Relaxed structures from a DFT study of Cd on Nb's site in LiNbO3 (R3c)

They can include metastable forms and reference structures, such as a clean host or a free molecule. Learned potentials proposed many of the starting structures, and made any amorphous part.

A periodic cell (CdLi16Nb15O48, charge +3, net moment 2 μB), relaxed in HSE06 with forces of up to 0.12 eV/Å left:
80
Lattice="-5.1376 -8.8986 0 -10.2753 0 0 -5.1376 -2.9662 -9.2559" pbc="T T T"
Nb -17.956 -10.372 -8.555
Nb -15.382 -5.948 -8.575
Nb -10.246 -5.938 -8.579
Nb -12.857 -10.406 -8.522
O -9.323 -10.506 -7.765
O -14.471 -4.591 -7.81
O -6.954 -2.976 -7.817
O -14.54 -10.61 -7.68
O -14.399 -7.356 -7.675
O -9.199 -7.211 -7.691
O -11.898 -6.266 -7.744
O -11.873 -2.801 -7.658
O -17.335 -8.831 -7.646
O -6.681 -6.085 -7.59
O -9.728 -4.433 -7.635
O -12.147 -9.001 -7.502
Li -10.193 -8.843 -7.358
Li -12.649 -4.549 -7.154
Li -15.457 -8.951 -6.989
Li -7.862 -4.484 -6.98
Cd -5.189 -3.138 -6.63
Nb -12.986 -7.403 -6.346
Nb -7.657 -7.416 -6.253
Nb -10.294 -2.908 -6.27
O -16.026 -10.286 -5.369
O -11.205 -7.411 -5.374
O -13.484 -5.854 -5.394
O -8.295 -5.855 -5.376
O -11.473 -4.168 -5.372
O -8.715 -3.241 -5.351
O -13.8 -8.716 -5.317
O -8.747 -8.671 -5.308
O -16.343 -7.649 -5.323
O -6.109 -4.493 -5.203
Li -10.218 -5.635 -4.912
O -5.369 -1.659 -4.918
Li -17.756 -10.121 -4.592
Li -15.355 -6.011 -4.559
Li -7.891 -1.581 -4.528
Nb -10.396 -8.423 -4.063
O -4.523 -2.188 -4.069
Nb -15.374 -8.899 -3.919
Nb -12.778 -4.619 -3.852
Nb -7.76 -4.54 -3.851
O -6.756 -9.187 -3.053
O -11.845 -9.085 -3.12
O -9.442 -4.683 -3.055
O -4.234 -4.718 -3.117
O -7.064 -2.961 -3.11
O -12.35 -2.93 -3.114
O -9.231 -1.321 -3.066
O -4.22 -1.281 -3.134
O -14.777 -7.386 -3.026
O -9.544 -7.304 -2.96
O -11.847 -5.867 -2.977
O -6.778 -5.806 -2.936
Li -10.21 -2.977 -2.388
Li -7.646 -7.504 -2.268
Li -12.859 -7.477 -2.224
Li -5.263 -3.213 -2.172
Nb -5.129 -5.994 -1.599
Nb -7.675 -1.517 -1.631
Nb -2.461 -1.534 -1.559
Nb -10.226 -5.909 -1.507
O -8.373 -8.911 -0.863
O -13.411 -8.874 -0.779
O -13.757 -6.162 -0.752
O -8.665 -2.852 -0.817
O -6.026 -1.752 -0.778
O -6.135 -7.277 -0.693
O -11.236 -7.244 -0.714
O -8.608 -6.11 -0.655
O -10.937 -4.39 -0.722
O -5.73 -4.448 -0.737
O -3.544 -2.816 -0.747
O -11.119 -1.695 -0.713
Li -15.323 -8.858 -0.197
Li -10.273 -8.92 -0.1
Li -7.622 -4.418 -0.118
Li -12.868 -4.482 -0.031

A periodic cell (CdLi16Nb15O48, charge +2, net moment 1 μB), relaxed in HSE06 with forces of up to 0.18 eV/Å left:
80
Lattice="-5.1376 -8.8986 0 -10.2753 0 0 -5.1376 -2.9662 -9.2559" pbc="T T T"
Nb -17.941 -10.373 -8.579
Nb -15.4 -5.967 -8.581
Nb -10.232 -5.936 -8.564
Nb -12.84 -10.399 -8.511
O -9.299 -10.57 -7.752
O -14.489 -4.608 -7.814
O -6.92 -2.962 -7.823
O -14.526 -10.607 -7.675
O -14.402 -7.361 -7.672
O -9.215 -7.252 -7.707
O -11.901 -6.257 -7.739
O -11.834 -2.816 -7.703
O -17.339 -8.857 -7.648
O -6.711 -6.144 -7.614
O -9.689 -4.456 -7.612
O -12.134 -8.993 -7.483
Li -10.16 -8.897 -7.315
Li -12.652 -4.539 -7.173
Li -15.473 -8.945 -6.984
Li -7.743 -4.498 -6.885
Cd -5.18 -3.188 -6.564
Nb -12.985 -7.39 -6.343
Nb -10.298 -2.906 -6.275
Nb -7.705 -7.417 -6.238
O -16.029 -10.284 -5.374
O -11.226 -7.393 -5.356
O -8.407 -5.949 -5.36
O -13.51 -5.836 -5.397
O -11.498 -4.156 -5.388
O -13.807 -8.701 -5.315
O -8.793 -8.739 -5.34
O -16.375 -7.648 -5.312
O -6.271 -4.439 -5.251
O -8.75 -3.228 -5.317
O -5.429 -1.656 -4.867
Li -10.208 -5.583 -4.776
Li -17.77 -10.128 -4.585
Li -5.174 -5.917 -4.621
Li -7.902 -1.567 -4.503
Nb -10.399 -8.425 -4.069
O -4.574 -2.195 -4.043
Nb -15.379 -8.88 -3.913
Nb -12.787 -4.613 -3.857
Nb -7.6 -4.51 -3.95
O -11.851 -9.075 -3.115
O -9.4 -4.735 -3.07
O -4.212 -4.713 -3.086
O -12.356 -2.915 -3.129
O -9.248 -1.313 -3.06
O -4.225 -1.282 -3.123
O -6.763 -9.174 -3.048
O -14.755 -7.391 -3.017
O -11.834 -5.858 -3.008
O -6.726 -5.822 -2.952
O -7.087 -2.932 -3.049
O -9.522 -7.354 -2.945
Li -10.164 -3.02 -2.444
Li -7.631 -7.484 -2.271
Li -12.828 -7.465 -2.214
Li -5.253 -3.189 -2.163
Nb -5.133 -5.988 -1.6
Nb -10.162 -5.864 -1.564
Nb -7.682 -1.53 -1.619
Nb -2.457 -1.529 -1.558
O -8.369 -8.912 -0.851
O -13.415 -8.869 -0.787
O -11.229 -7.203 -0.752
O -8.67 -2.855 -0.798
O -6.032 -1.739 -0.751
O -6.13 -7.275 -0.688
O -13.755 -6.157 -0.744
O -10.922 -4.375 -0.742
O -5.733 -4.442 -0.738
O -3.545 -2.815 -0.745
O -11.13 -1.692 -0.701
O -8.582 -6.106 -0.648
Li -15.318 -8.856 -0.12
Li -10.281 -8.879 -0.117
Li -7.617 -4.41 -0.124
Li -12.845 -4.49 -0.013

A periodic cell (CdLi16Nb15O48, charge +1), relaxed in HSE06 with forces of up to 0.14 eV/Å left:
80
Lattice="-5.1376 -8.8986 0 -10.2753 0 0 -5.1376 -2.9662 -9.2559" pbc="T T T"
Nb -17.95 -10.357 -8.578
Nb -15.406 -5.947 -8.587
Nb -10.222 -5.945 -8.576
Nb -12.84 -10.404 -8.529
O -14.534 -4.566 -7.798
O -6.904 -2.961 -7.835
O -14.523 -10.608 -7.68
O -9.297 -10.525 -7.749
O -17.325 -8.836 -7.669
O -14.399 -7.341 -7.674
O -9.222 -7.254 -7.702
O -11.893 -6.26 -7.74
O -11.839 -2.805 -7.7
O -6.72 -6.128 -7.646
O -9.686 -4.453 -7.627
O -12.141 -8.99 -7.51
Li -12.668 -4.538 -7.202
Li -10.158 -8.9 -7.134
Li -15.469 -8.935 -6.993
Li -7.738 -4.508 -6.903
Cd -5.192 -3.118 -6.506
Nb -12.965 -7.408 -6.347
Nb -10.294 -2.911 -6.273
Nb -7.695 -7.416 -6.228
O -16.055 -10.297 -5.378
O -11.211 -7.508 -5.358
O -13.484 -5.851 -5.406
O -8.405 -5.929 -5.375
O -11.474 -4.178 -5.395
O -13.807 -8.719 -5.334
O -8.735 -8.7 -5.345
O -16.344 -7.634 -5.327
O -8.735 -3.208 -5.326
O -6.264 -4.459 -5.248
O -10.626 -10.472 -4.927
Li -10.207 -5.662 -4.755
Li -7.586 -10.158 -4.577
Li -5.16 -5.934 -4.631
Li -7.768 -1.58 -4.511
O -4.479 -2.214 -4.161
Nb -10.421 -8.544 -4.015
Nb -7.596 -4.504 -3.963
Nb -15.378 -8.895 -3.924
Nb -12.779 -4.612 -3.869
O -6.755 -9.167 -3.056
O -9.403 -4.749 -3.078
O -4.2 -4.736 -3.102
O -12.328 -2.936 -3.121
O -9.254 -1.324 -3.061
O -4.221 -1.296 -3.105
O -11.915 -9.035 -3.044
O -14.766 -7.399 -3.023
O -9.527 -7.39 -2.953
O -11.832 -5.867 -3.024
O -6.73 -5.821 -2.951
O -7.103 -2.935 -3.038
Li -10.165 -3.028 -2.424
Li -7.642 -7.485 -2.301
Li -5.209 -3.097 -2.304
Li -12.843 -7.455 -2.205
Nb -5.135 -5.974 -1.609
Nb -10.162 -5.881 -1.582
Nb -7.688 -1.507 -1.612
Nb -2.496 -1.519 -1.595
O -13.448 -8.868 -0.758
O -8.374 -8.901 -0.847
O -11.233 -7.209 -0.758
O -13.748 -6.15 -0.761
O -5.733 -4.42 -0.766
O -8.685 -2.846 -0.79
O -6.128 -7.269 -0.697
O -8.579 -6.104 -0.657
O -10.912 -4.391 -0.749
O -3.547 -2.818 -0.743
O -11.162 -1.7 -0.728
O -6.054 -1.719 -0.733
Li -15.347 -8.874 -0.086
Li -10.298 -8.873 -0.094
Li -7.62 -4.401 -0.133
Li -12.823 -4.487 -0.012

A periodic cell (CdLi16Nb15O48, net moment 3 μB), relaxed in HSE06 with forces of up to 0.13 eV/Å left:
80
Lattice="-5.1376 -8.8986 0 -10.2753 0 0 -5.1376 -2.9662 -9.2559" pbc="T T T"
Nb -15.375 -5.953 -8.552
Nb -10.256 -5.937 -8.558
Nb -12.87 -10.399 -8.538
Nb -17.985 -10.349 -8.544
O -9.353 -10.419 -7.809
O -14.598 -4.503 -7.806
O -6.864 -2.899 -7.801
O -14.538 -10.601 -7.663
O -17.315 -8.817 -7.654
O -14.388 -7.295 -7.662
O -9.232 -7.213 -7.669
O -11.896 -6.213 -7.684
O -9.695 -4.405 -7.658
O -12.193 -8.918 -7.614
O -6.735 -6.108 -7.645
O -11.905 -2.79 -7.628
Li -12.754 -4.556 -7.091
Li -15.407 -8.906 -6.965
Li -10.236 -8.87 -6.984
Li -7.762 -4.45 -6.986
Cd -5.139 -2.988 -6.409
Nb -12.86 -7.432 -6.239
Nb -7.668 -7.415 -6.247
Nb -10.293 -2.938 -6.233
O -8.712 -8.664 -5.354
O -13.448 -5.89 -5.379
O -8.284 -5.843 -5.358
O -11.356 -4.253 -5.354
O -16.052 -10.32 -5.343
O -11.114 -10.153 -5.288
O -13.859 -8.727 -5.332
O -11.209 -7.662 -5.334
O -16.334 -7.633 -5.328
O -6.21 -4.557 -5.275
O -8.69 -3.192 -5.344
O -13.639 -2.987 -5.152
Li -7.673 -10.229 -4.606
Li -15.343 -5.997 -4.59
Li -10.263 -5.921 -4.634
Li -7.801 -1.512 -4.591
Nb -15.404 -8.9 -3.917
Nb -10.285 -8.838 -3.862
Nb -12.785 -4.485 -3.861
Nb -7.754 -4.48 -3.852
O -6.779 -9.153 -3.055
O -4.231 -4.667 -3.116
O -7.035 -2.912 -3.117
O -9.248 -1.304 -3.052
O -4.152 -1.345 -3.12
O -14.806 -7.364 -3.042
O -9.594 -7.325 -3.03
O -11.835 -5.832 -3.022
O -9.418 -4.654 -3.04
O -11.881 -9.05 -2.936
O -6.785 -5.76 -2.923
O -12.176 -3.004 -2.928
Li -12.861 -7.415 -2.272
Li -7.701 -7.434 -2.28
Li -10.263 -2.966 -2.288
Li -5.129 -2.981 -2.341
Nb -10.272 -5.936 -1.573
Nb -5.139 -5.941 -1.593
Nb -7.708 -1.475 -1.599
Nb -2.553 -1.481 -1.599
O -8.388 -8.848 -0.798
O -13.743 -6.117 -0.787
O -8.698 -2.842 -0.8
O -13.477 -8.867 -0.726
O -11.266 -7.251 -0.713
O -6.137 -7.241 -0.72
O -8.641 -6.131 -0.705
O -10.916 -4.415 -0.721
O -5.751 -4.404 -0.73
O -3.586 -2.781 -0.727
O -11.216 -1.685 -0.723
O -6.083 -1.71 -0.711
Li -5.137 -8.886 -0.006
Li -7.677 -4.454 -0.015
Li -12.827 -4.425 -0.018
Li -5.151 -0.007 -0.014

A periodic cell (CdLi16Nb15O48, charge -1, net moment 2 μB), relaxed in HSE06 with forces of up to 0.39 eV/Å left:
80
Lattice="-5.1376 -8.8986 0 -10.2753 0 0 -5.1376 -2.9662 -9.2559" pbc="T T T"
Li -15.434 -11.855 -9.24
Li -5.145 -2.956 -9.189
Nb -12.879 -10.391 -8.567
Nb -15.382 -5.948 -8.553
Nb -17.965 -10.361 -8.547
Nb -10.28 -5.927 -8.54
O -9.329 -10.432 -7.795
O -14.631 -4.487 -7.812
O -6.82 -2.851 -7.788
O -14.516 -10.592 -7.675
O -12.2 -8.881 -7.675
O -17.31 -8.823 -7.661
O -14.394 -7.292 -7.668
O -9.244 -7.217 -7.659
O -11.895 -6.174 -7.654
O -6.746 -6.122 -7.653
O -9.647 -4.399 -7.678
O -11.848 -2.786 -7.647
Li -15.404 -8.925 -6.968
Li -10.254 -8.884 -6.984
Li -7.707 -4.422 -6.98
Li -12.858 -4.399 -6.883
Cd -5.112 -2.967 -6.349
Nb -12.871 -7.445 -6.247
Nb -7.679 -7.428 -6.242
Nb -10.267 -2.981 -6.22
O -8.697 -8.7 -5.355
O -11.205 -7.692 -5.355
O -8.622 -3.181 -5.359
O -16.045 -10.357 -5.334
O -11.108 -10.094 -5.313
O -13.861 -8.747 -5.349
O -16.333 -7.651 -5.337
O -13.457 -5.95 -5.344
O -8.284 -5.867 -5.343
O -6.229 -4.604 -5.32
O -11.212 -4.317 -5.348
O -13.593 -3.226 -5.251
Li -2.599 -1.508 -4.654
Li -15.348 -6.015 -4.575
Li -10.309 -5.915 -4.581
Li -7.788 -1.503 -4.606
Nb -15.428 -8.912 -3.92
Nb -10.28 -8.843 -3.852
Nb -7.737 -4.463 -3.859
Nb -12.889 -4.365 -3.949
O -9.592 -7.311 -3.065
O -11.806 -5.765 -3.062
O -7.009 -2.901 -3.119
O -4.16 -1.328 -3.085
O -6.782 -9.132 -3.045
O -14.809 -7.379 -3.046
O -4.238 -4.692 -3.047
O -9.385 -4.616 -3.035
O -12.186 -2.937 -2.956
O -9.246 -1.306 -3.047
O -11.887 -9.041 -2.938
O -6.77 -5.749 -2.929
Li -12.839 -7.353 -2.319
Li -7.724 -7.398 -2.259
Li -10.283 -2.961 -2.282
Li -5.126 -2.977 -2.306
Nb -10.338 -5.912 -1.63
Nb -5.13 -5.934 -1.587
Nb -7.711 -1.467 -1.597
Nb -2.558 -1.483 -1.597
O -8.384 -8.845 -0.791
O -13.743 -6.128 -0.769
O -8.699 -2.837 -0.798
O -13.479 -8.873 -0.713
O -11.283 -7.25 -0.74
O -6.142 -7.247 -0.738
O -8.678 -6.139 -0.749
O -10.933 -4.395 -0.732
O -5.756 -4.41 -0.704
O -3.586 -2.783 -0.729
O -11.216 -1.683 -0.716
O -6.081 -1.714 -0.714
Li -7.701 -4.497 -0.019
Li -2.558 -4.415 -0.003

A periodic cell (CdLi16Nb15O48, charge -3), relaxed in HSE06 with forces of up to 0.11 eV/Å left:
80
Lattice="-5.1376 -8.8986 0 -10.2753 0 0 -5.1376 -2.9662 -9.2559" pbc="T T T"
Li -5.141 -2.968 -9.125
Nb -17.962 -10.358 -8.56
Nb -12.875 -10.37 -8.56
Nb -15.404 -5.964 -8.559
Nb -10.273 -5.93 -8.523
O -9.316 -10.46 -7.788
O -14.678 -4.498 -7.793
O -6.831 -2.833 -7.793
O -14.515 -10.574 -7.676
O -17.31 -8.839 -7.675
O -12.218 -8.844 -7.67
O -14.417 -7.286 -7.67
O -9.297 -7.261 -7.656
O -6.785 -6.162 -7.675
O -11.917 -6.123 -7.66
O -9.614 -4.42 -7.657
O -11.824 -2.791 -7.67
Li -15.413 -8.904 -6.967
Li -10.317 -8.981 -6.916
Li -7.613 -4.451 -6.922
Li -12.888 -4.377 -6.92
Nb -12.835 -7.393 -6.219
Nb -7.732 -7.415 -6.22
Nb -10.266 -2.986 -6.219
Cd -5.137 -2.969 -6.23
O -13.52 -5.902 -5.35
O -16.037 -10.346 -5.337
O -11.032 -10.078 -5.284
O -8.682 -8.755 -5.349
O -13.85 -8.717 -5.337
O -16.359 -7.635 -5.329
O -11.228 -7.524 -5.334
O -8.425 -5.957 -5.344
O -6.311 -4.517 -5.289
O -11.179 -4.318 -5.343
O -13.483 -3.203 -5.286
O -8.631 -3.138 -5.342
Li -12.839 -10.361 -4.652
Li -10.274 -5.933 -4.563
Li -5.158 -5.934 -4.647
Li -12.831 -1.494 -4.649
Nb -10.33 -8.982 -3.945
Nb -15.412 -8.896 -3.919
Nb -12.889 -4.357 -3.947
Nb -7.606 -4.45 -3.948
O -9.645 -7.366 -3.07
O -11.828 -5.756 -3.069
O -9.345 -4.678 -3.074
O -6.773 -9.113 -3.037
O -14.776 -7.379 -3.034
O -4.237 -4.645 -3.036
O -7.039 -2.909 -3.029
O -4.14 -1.351 -3.033
O -9.279 -1.31 -3.031
O -11.93 -9.076 -2.947
O -6.725 -5.789 -2.947
O -12.171 -2.932 -2.946
Li -12.804 -7.355 -2.321
Li -7.778 -7.407 -2.324
Li -10.243 -3.035 -2.324
Li -5.136 -2.969 -2.305
Nb -10.277 -5.936 -1.725
Nb -5.146 -5.936 -1.595
Nb -7.71 -1.474 -1.594
Nb -2.565 -1.482 -1.593
O -8.388 -8.853 -0.771
O -11.291 -7.231 -0.769
O -8.645 -6.164 -0.766
O -13.751 -6.112 -0.768
O -10.886 -4.404 -0.769
O -8.695 -2.834 -0.771
O -13.493 -8.879 -0.706
O -6.117 -7.247 -0.713
O -5.771 -4.408 -0.704
O -3.576 -2.794 -0.704
O -11.225 -1.674 -0.704
O -6.075 -1.697 -0.696
Li -10.302 -8.852 -0.03
Li -12.791 -4.451 -0.034
Li -7.731 -4.491 -0.034

A periodic cell (CdLi16Nb15O48, charge -4, net moment 1 μB), relaxed in HSE06 with forces of up to 0.14 eV/Å left:
80
Lattice="-5.1376 -8.8986 0 -10.2753 0 0 -5.1376 -2.9662 -9.2559" pbc="T T T"
Li -5.144 -2.955 -9.123
Nb -17.959 -10.353 -8.558
Nb -12.864 -10.41 -8.599
Nb -15.407 -5.957 -8.562
Nb -10.257 -5.969 -8.585
O -9.314 -10.459 -7.785
O -14.675 -4.495 -7.793
O -6.825 -2.855 -7.785
O -14.515 -10.566 -7.657
O -17.299 -8.842 -7.67
O -14.427 -7.279 -7.672
O -9.283 -7.274 -7.658
O -6.786 -6.158 -7.675
O -11.834 -2.792 -7.671
O -12.255 -8.858 -7.635
O -11.919 -6.113 -7.646
O -9.649 -4.428 -7.622
Li -15.396 -8.905 -6.966
Li -10.332 -8.987 -6.927
Li -7.632 -4.461 -6.925
Li -12.879 -4.379 -6.924
Nb -12.79 -7.379 -6.275
Nb -10.231 -3.002 -6.261
Nb -7.742 -7.418 -6.222
Cd -5.148 -2.973 -6.226
O -16.037 -10.351 -5.332
O -11.038 -10.077 -5.283
O -8.679 -8.762 -5.347
O -13.857 -8.656 -5.297
O -16.368 -7.63 -5.334
O -11.208 -7.523 -5.337
O -8.43 -5.958 -5.343
O -13.517 -5.887 -5.338
O -6.305 -4.534 -5.282
O -11.183 -4.28 -5.3
O -13.5 -3.185 -5.286
O -8.613 -3.138 -5.34
Li -12.849 -10.342 -4.665
Li -15.422 -5.959 -4.653
Li -12.818 -1.497 -4.652
Li -10.278 -5.917 -4.565
Nb -15.393 -8.934 -3.979
Nb -12.895 -4.393 -3.998
Nb -10.335 -8.975 -3.945
Nb -7.604 -4.447 -3.942
O -9.64 -7.364 -3.07
O -11.826 -5.766 -3.061
O -9.346 -4.673 -3.072
O -6.781 -9.109 -3.022
O -14.82 -7.392 -2.985
O -4.242 -4.637 -3.015
O -7.026 -2.911 -3.025
O -9.263 -1.328 -3.035
O -4.153 -1.341 -3.034
O -11.934 -9.069 -2.947
O -6.743 -5.788 -2.939
O -12.212 -2.951 -2.923
Li -12.822 -7.361 -2.328
Li -7.77 -7.418 -2.318
Li -10.264 -3.039 -2.339
Li -5.119 -2.968 -2.294
Nb -10.283 -5.937 -1.722
Nb -2.521 -1.464 -1.651
Nb -5.11 -5.95 -1.642
Nb -7.721 -1.477 -1.597
O -8.392 -8.839 -0.758
O -11.285 -7.241 -0.765
O -8.656 -6.15 -0.765
O -13.733 -6.113 -0.762
O -10.896 -4.405 -0.767
O -8.69 -2.843 -0.767
O -13.498 -8.88 -0.705
O -6.127 -7.203 -0.661
O -5.771 -4.406 -0.687
O -3.586 -2.738 -0.67
O -11.202 -1.678 -0.712
O -6.085 -1.69 -0.702
Li -10.289 -8.87 -0.03
Li -7.714 -4.504 -0.034
Li -12.801 -4.427 -0.046

A periodic cell (CdLi16Nb15O48, charge -2, net moment 1 μB), relaxed in HSE06 with forces of up to 0.13 eV/Å left:
80
Lattice="-5.1376 -8.8986 0 -10.2753 0 0 -5.1376 -2.9662 -9.2559" pbc="T T T"
Li -5.139 -2.942 -9.159
Nb -17.955 -10.356 -8.567
Nb -12.88 -10.386 -8.565
Nb -15.403 -5.952 -8.541
Nb -10.273 -5.923 -8.526
O -9.314 -10.467 -7.799
O -14.651 -4.499 -7.781
O -6.827 -2.845 -7.8
O -14.518 -10.584 -7.676
O -12.211 -8.866 -7.672
O -17.315 -8.838 -7.667
O -14.411 -7.293 -7.659
O -9.275 -7.251 -7.664
O -9.618 -4.419 -7.656
O -11.828 -2.792 -7.671
O -11.902 -6.152 -7.642
O -6.77 -6.15 -7.646
Li -15.43 -8.919 -6.96
Li -10.273 -8.938 -6.982
Li -12.853 -4.389 -6.911
Li -7.631 -4.444 -6.91
Cd -5.122 -2.992 -6.293
Nb -12.869 -7.432 -6.241
Nb -7.734 -7.42 -6.216
Nb -10.273 -2.979 -6.222
O -11.126 -10.075 -5.352
O -8.711 -8.766 -5.353
O -11.201 -4.323 -5.355
O -16.05 -10.347 -5.336
O -13.869 -8.735 -5.342
O -11.22 -7.677 -5.34
O -16.366 -7.635 -5.322
O -8.423 -5.963 -5.329
O -13.483 -5.939 -5.341
O -6.304 -4.48 -5.285
O -13.519 -3.211 -5.273
O -8.65 -3.149 -5.334
Li -17.976 -10.393 -4.67
Li -10.29 -5.914 -4.578
Li -5.157 -5.926 -4.639
Li -7.783 -1.479 -4.608
Nb -15.429 -8.891 -3.913
Nb -10.268 -8.877 -3.859
Nb -12.876 -4.36 -3.942
Nb -7.61 -4.445 -3.944
O -11.796 -5.771 -3.079
O -9.349 -4.678 -3.052
O -4.172 -1.363 -3.068
O -11.894 -9.068 -2.959
O -6.788 -9.12 -3.035
O -14.78 -7.383 -3.034
O -9.588 -7.37 -3.044
O -6.72 -5.777 -2.952
O -4.221 -4.663 -3.037
O -7.044 -2.892 -3.035
O -9.275 -1.301 -3.03
O -12.167 -2.93 -2.944
Li -12.809 -7.352 -2.329
Li -7.72 -7.388 -2.277
Li -10.234 -3.001 -2.342
Li -5.139 -2.982 -2.296
Nb -10.293 -5.869 -1.676
Nb -5.138 -5.931 -1.595
Nb -7.711 -1.482 -1.59
Nb -2.549 -1.491 -1.589
O -8.391 -8.854 -0.786
O -11.278 -7.221 -0.773
O -13.748 -6.11 -0.766
O -8.655 -6.146 -0.753
O -8.703 -2.831 -0.761
O -13.48 -8.871 -0.722
O -6.128 -7.244 -0.726
O -10.922 -4.382 -0.74
O -5.765 -4.403 -0.709
O -3.577 -2.79 -0.713
O -11.222 -1.67 -0.689
O -6.078 -1.699 -0.691
Li -10.301 -8.857 -0.025
Li -7.709 -4.489 -0.042
Li -12.828 -4.441 -0.005

A periodic cell (CdLi16Nb15O48, charge -5), relaxed in HSE06 with forces of up to 0.15 eV/Å left:
80
Lattice="-5.1376 -8.8986 0 -10.2753 0 0 -5.1376 -2.9662 -9.2559" pbc="T T T"
Li -5.148 -2.941 -9.134
Nb -12.845 -10.436 -8.637
Nb -17.96 -10.347 -8.553
Nb -15.411 -5.957 -8.562
Nb -10.245 -5.993 -8.624
O -9.32 -10.454 -7.78
O -14.666 -4.497 -7.788
O -6.816 -2.874 -7.778
O -14.521 -10.579 -7.654
O -17.292 -8.843 -7.66
O -14.445 -7.282 -7.666
O -9.268 -7.284 -7.659
O -6.789 -6.151 -7.669
O -11.855 -2.794 -7.662
O -12.278 -8.865 -7.606
O -11.928 -6.124 -7.649
O -9.679 -4.44 -7.586
Li -15.382 -8.924 -6.971
Li -10.345 -8.989 -6.932
Li -7.647 -4.464 -6.921
Li -12.865 -4.403 -6.938
Nb -12.766 -7.389 -6.309
Nb -10.199 -2.995 -6.297
Nb -7.746 -7.417 -6.22
Cd -5.158 -2.976 -6.239
O -13.511 -5.866 -5.355
O -16.038 -10.334 -5.335
O -11.043 -10.087 -5.281
O -8.678 -8.764 -5.34
O -13.859 -8.632 -5.27
O -16.375 -7.614 -5.328
O -11.193 -7.523 -5.333
O -8.435 -5.955 -5.338
O -6.291 -4.541 -5.273
O -11.195 -4.237 -5.257
O -13.536 -3.148 -5.272
O -8.593 -3.142 -5.34
Li -12.853 -10.334 -4.668
Li -15.4 -5.965 -4.663
Li -12.798 -1.499 -4.651
Li -10.285 -5.895 -4.566
Nb -12.885 -4.41 -4.055
Nb -15.382 -8.954 -4.013
Nb -10.342 -8.974 -3.948
Nb -7.603 -4.44 -3.94
O -9.635 -7.364 -3.065
O -11.823 -5.777 -3.053
O -9.349 -4.666 -3.071
O -6.789 -9.116 -3.024
O -14.845 -7.404 -2.959
O -4.245 -4.652 -3.011
O -7.015 -2.912 -3.018
O -9.254 -1.339 -3.037
O -4.173 -1.333 -3.023
O -11.938 -9.061 -2.945
O -6.765 -5.786 -2.928
O -12.239 -2.956 -2.901
Li -10.286 -3.043 -2.351
Li -12.832 -7.361 -2.331
Li -7.762 -7.432 -2.314
Li -5.1 -2.984 -2.3
Nb -10.292 -5.936 -1.722
Nb -5.081 -5.943 -1.68
Nb -2.493 -1.473 -1.686
Nb -7.727 -1.477 -1.595
O -8.39 -8.822 -0.766
O -11.281 -7.25 -0.753
O -13.717 -6.12 -0.76
O -8.667 -6.133 -0.757
O -10.906 -4.402 -0.762
O -8.685 -2.849 -0.762
O -13.506 -8.881 -0.701
O -5.775 -4.392 -0.69
O -11.184 -1.681 -0.711
O -6.093 -1.671 -0.698
O -6.137 -7.171 -0.627
O -3.591 -2.712 -0.643
Li -12.808 -4.417 -0.054
Li -10.266 -8.876 -0.033
Li -7.695 -4.517 -0.034

A periodic cell (CdLi16Nb15O48, net moment 3 μB), relaxed in HSE06 with forces of up to 0.13 eV/Å left:
80
Lattice="-5.1376 -8.8986 0 -10.2753 0 0 -5.1376 -2.9662 -9.2559" pbc="T T T"
Nb -10.27 -5.932 -8.565
Nb -12.877 -10.402 -8.543
Nb -17.986 -10.344 -8.544
Nb -15.377 -5.951 -8.547
O -9.359 -10.398 -7.812
O -14.595 -4.499 -7.81
O -6.87 -2.906 -7.809
O -14.541 -10.599 -7.665
O -17.318 -8.811 -7.659
O -14.385 -7.296 -7.66
O -9.228 -7.2 -7.672
O -11.894 -6.217 -7.679
O -9.703 -4.397 -7.669
O -12.191 -8.923 -7.621
O -6.731 -6.095 -7.628
O -11.913 -2.784 -7.618
Li -15.412 -8.903 -6.965
Li -10.238 -8.834 -7.003
Li -12.784 -4.533 -7.026
Li -7.789 -4.454 -7.008
Cd -5.139 -2.969 -6.416
Nb -12.861 -7.442 -6.239
Nb -7.674 -7.412 -6.241
Nb -10.297 -2.938 -6.236
O -8.714 -8.671 -5.36
O -13.439 -5.905 -5.371
O -8.291 -5.845 -5.356
O -11.343 -4.264 -5.357
O -8.685 -3.203 -5.354
O -16.052 -10.325 -5.336
O -11.128 -10.187 -5.253
O -13.86 -8.736 -5.335
O -11.201 -7.684 -5.345
O -16.334 -7.636 -5.329
O -6.155 -4.537 -5.241
O -13.583 -3.024 -5.203
Li -7.679 -10.244 -4.592
Li -15.321 -6.01 -4.589
Li -10.272 -5.931 -4.629
Li -7.816 -1.515 -4.584
Nb -15.409 -8.897 -3.916
Nb -10.282 -8.837 -3.858
Nb -12.783 -4.477 -3.858
Nb -7.759 -4.482 -3.857
O -6.778 -9.147 -3.053
O -4.225 -4.652 -3.12
O -7.044 -2.913 -3.118
O -4.143 -1.346 -3.126
O -14.802 -7.36 -3.048
O -9.59 -7.325 -3.03
O -11.826 -5.83 -3.028
O -9.412 -4.647 -3.03
O -9.246 -1.3 -3.05
O -11.876 -9.046 -2.93
O -6.78 -5.759 -2.93
O -12.167 -2.998 -2.928
Li -12.858 -7.412 -2.276
Li -7.704 -7.432 -2.283
Li -10.259 -2.959 -2.279
Li -5.134 -2.971 -2.34
Nb -10.278 -5.937 -1.573
Nb -5.142 -5.943 -1.596
Nb -7.712 -1.473 -1.598
Nb -2.556 -1.481 -1.597
O -8.389 -8.848 -0.8
O -13.743 -6.115 -0.793
O -8.7 -2.841 -0.8
O -13.48 -8.867 -0.724
O -11.267 -7.253 -0.712
O -6.134 -7.241 -0.725
O -8.641 -6.134 -0.71
O -10.918 -4.419 -0.714
O -5.753 -4.407 -0.729
O -3.585 -2.782 -0.731
O -11.216 -1.689 -0.722
O -6.081 -1.712 -0.718
Li -15.412 -8.894 -0.013
Li -7.684 -4.463 -0.017
Li -2.561 -4.425 -0.019
Li -5.161 -0.008 -0.014
